TeSe₄I (C2/m); vdW-DF-cx; volume: 27.3 Å³ per atom
Tb₂PbTe (terbium lead telluride) (R3̄m); HSE06; volume: 30.6 Å³ per atom
Cu₃Ga₃SiSe₈ (P4̄); r²SCAN; volume: 22.4 Å³ per atom
Ti-Fe-Ni compound TiFeNi₆ (Fm3̄m); r²SCAN; volume: 11.2 Å³ per atom
Hf₂ZrC₂ (hafnium zirconium carbide) (R3̄m); r²SCAN; volume: 15.2 Å³ per atom
SrCaSi (Pnma); HSE06; volume: 30.4 Å³ per atom; vs measured: volume = 30.63 Å³/atom (diffraction)
Zr₄Ni₂N (zirconium nickel nitride) (Fd3̄m); r²SCAN; volume: 16.1 Å³ per atom
Pd₅AlSe₂ (palladium aluminum selenide) (I4/mmm); r²SCAN; volume: 18.2 Å³ per atom
SrAg2 (Imma); r²SCAN; volume: 25.5 Å³ per atom; vs measured: volume = 25.57 Å³/atom (diffraction)
Y₄Si₂O₇S₃ (I4₁/amd); r²SCAN; volume: 14.5 Å³ per atom; vs measured: volume = 14.46 Å³/atom (100 K, diffraction)
Cu2ZnSnTe2Se2 (C2); r²SCAN+rVV10; volume: 25.4 Å³ per atom
MgTiN₂ (magnesium titanium nitride) (P2/c); HSE06; volume: 9.7 Å³ per atom